DFT results

RbBrCl₂ (space group R3̄m) by PBEsol → formation energy from the elements -1.16 eV per atom; vs measured: RbBrCl2 (phase not stated): formation enthalpy -116.2 kcal/mol (298 K)
WRu₂In (space group Fm3̄m) by HSE06 → formation energy from the elements 0.06 eV per atom
CuAu-ordered copper indium sulfide by HSE06 → formation energy from the elements -0.64 eV per atom; vs measured: CuInS2 (I-42d): formation enthalpy -0.574 eV per atom (give or take 0.034, from 902 to 1,110 K, by Knudsen-cell mass spectrometry)
GeSb₂Se₄, sheet, bilayer, 0° twist, Se atop Ge by r²SCAN+rVV10 → bilayer binding energy 0.289 J/m²
MoPdNi₂Ge₂ (space group P4mm) by PBEsol+DMFT → highest long-lived on-site d-electron moment in the paramagnetic (PM) phase 0.273 μ_B, largest instantaneous d-shell magnetic moment 1.810 μ_B, mass enhancement m*/m 1.298
AuIn₂Sn₂Sb (space group P2/m), (1,1) superlattice by rev-vdW-DF2 → N(E) within ~0.4 eV of EF 0.412 states/eV per atom
SnSeS (space group P3m1), (4,4) superlattice by PBEsol+D3 (remark: doubtful: it relaxed to a cell whose proportions differ from the given one's by over 8%) → volume per atom 23.3 Å^3/atom
L12 TiPt₃ (space group Pm3̄m) by LDA (remark: doubtful: it includes the strain energy of another functional's geometry) → formation energy from the elements -0.86 eV per atom
CaPd₂SnSi (space group I4mm) by AM05 → theoretical Eg 0.00 eV
Ca₂Ga₄SnGe (space group Cmmm) by PBEsol → volume per atom 20.5 Å^3/atom
NiAl₂ (space group Fm3̄m) by LDA (VWN) → N(E) within ~0.4 eV of EF 0.433 states/eV per atom
potassium peroxide (KO) (space group Cmce) by PBEsol+D3(BJ) → optical reflectance for 589 nm light 7.266 %, real refractive index (589 nm) 1.738, imaginary refractive index (589 nm) 0.000, real refractive index (193 nm) 1.897, imaginary refractive index (193 nm) 0.384
BaCuAs (space group P6₃/mmc) by PBEsol → formation energy from the elements -0.76 eV per atom
Ba₃SSe₂ (space group P3̄m1) by r2SCAN → theoretical Eg 2.41 eV
MoWPt₄ (space group Pmmn), (2,2) superlattice by PET-MAD-S 1.6 (machine-learned potential) → Hill shear modulus 134.3 GPa, aggregate Young's modulus Y (VRH) 343.1 GPa, ν (Hill average) 0.278, polycrystalline longitudinal sound velocity 4.749 km/s, vt (polycrystal) 2.635 km/s, elastic Debye temperature θD 353.0 K
Y₂MnRh₂ (space group Immm) by MS2 → theoretical Eg 0.00 eV